ScTiSnN [P6_3mc] by PBEsol -> cell volume per atom 15 Å³ per atom
MgBeHg2S4 [I-42m] by HISS -> cell volume per atom 21 Å³ per atom
Ti3Pt [Pm-3n], -1% equibiaxial strain in (111) by LDA -> cell volume per atom 15 Å³ per atom [measured: unstrained Ti3Pt (Pm-3n): volume 15.91 Å³/atom (diffraction)]
BaSrCu2S2F2 [P4mm] by PBEsol+U -> cell volume per atom 18 Å³ per atom